First-principles data

| compound | space group | system | expt. | method | remark | result |
|---|---|---|---|---|---|---|
| Ir₅V₂Nb | Amm2, #38 | - | - | DFT-HSE06 | - | heat of formation -0.60 eV atom⁻¹ |
| CdSbSe2I | C2/m | (100) surface, 13.5 Å film | - | HISS+SOC | - | calculated band gap E_g 1.38 eV |
| NiRh₂Sc | P4/mmm, #123 | Cu(Ni), 1 in 8 | - | DFT-r2SCAN | - | substitutional energy 0.05 eV |
| BiAgSF₂ (100) surface | Cmcm, #63 | 5.7 Å film | - | r²SCAN+SOC | doubtful: it includes the strain energy of another functional's geometry | surface energy σ 0.39 J m-2 |
| HfZrCoSi2 | C2/m | - | - | DFT-PBEsol | - | K_0 175 GPa |
| Co₂La₂Ge₂N (010) surface | C2/m, #12 | 3.9 Å film | - | DFT-HSE06 | - | electronic density of states near the Fermi level (within about 0.2 eV) 0.375 states/eV per atom |
| NbNaK₂Se₄ (100) surface | I4̄2m, #121 | 15.9 Å film | - | DFT-PBEsol | doubtful: the cells may differ in a second way, such as a distortion that only some of them made, so their differences needn't come from the stated change | electron affinity 4.05 eV |
| La₂MgBaO₅ | Immm, #71 | - | - | r²SCAN+D3(BJ)-ATM | - | calculated largest energy gap near the Fermi level 3.025 eV; calculated electronic gap between occupied and empty levels 3.025 eV |
| GaInTe₅ | Cmc2₁, #36 | - | - | HSE06+D3 | - | mass per unit volume 5.727 g/cm^3; mean nearest-neighbour (NN) spacing 2.714 Å; cell length a 4.220 Å; b-axis length 16.57 Å; cell parameter along the c axis 13.64 Å; mean interatomic distance between gallium and its 4 nearest neighbouring atoms 2.665 Å |
| ordered Mg₀.₅Zn₀.₅Sc | P4mm, #99 | - | - | DFT (LDA) | - | electronic density of states near the Fermi level (within about 0.2 eV) 1.129 states/eV per atom; average Fermi velocity 2.772 10⁵ m/s |
| Pt₂Ru₅ (010) surface | Immm, #71 | 3.8 Å film | - | PET-MAD-S 1.6 (machine-learned potential) | - | surface energy σ 2.70 J m-2 |
| aluminium monoselenide | Cm, #8 | - | - | MACE-MPA-0+D3(BJ) (machine-learned potential) | - | K_0 39 GPa |
| Sr₂Sb₂Te (101) surface | I4/mmm, #139 | 16.6 Å film | - | MS0 | doubtful: it includes the strain energy of another functional's geometry | surface energy σ 0.43 J m-2 |
| CaTiF6 | C2/m | - | CaTiF6 (R-3m): volume 16.99 Å³/atom (diffraction) | DFT-r2SCAN | - | V/N 17.5 Å³/atom |
| Ag₅Se₄ (101) surface | I4/m, #87 | 11.8 Å film | - | PET-MAD-S 1.6 (machine-learned potential) | doubtful: the cells may differ in a second way, such as a distortion that only some of them made, so their differences needn't come from the stated change | surface energy σ 0.11 J m-2 |
| Co2Cu2Al | R-3m | (10-11) surface, 8.8 Å film | - | DFT-HSE06 | - | electronic density of states near the Fermi level (within about 0.2 eV) 0.181 states/eV per atom; spin polarization P close to the Fermi level 18.88 %; maximum local spin moment 2.002 μB |